According to PBE+D3(BJ), a two-dimensional (2D) nanosheet of trigonal WSeS (space group No. 164) (3 ML) (remark: doubtful) has an ionisation energy of 4.44 eV.

At the PBEsol level, a (11-20) slab of trigonal GaAlN2 (space group No. 156) (thickness t = 4.7 Å) shows an ionisation energy of 5.52 eV.

According to PBE+D3(BJ), a two-dimensional (2D) nanosheet of In8Te4Se3S (remark: doubtful) has an ionisation energy of 5.03 eV.

At the PBEsol level, the (11-20) surface of rhombohedral GeSe (space group R3m) (3.9 Å film) shows an ionisation energy of 4.99 eV. When GeSe (orthorhombic (GeS-type, Pnma)) is measured, the ionisation energy is 5.47 eV (photoemission).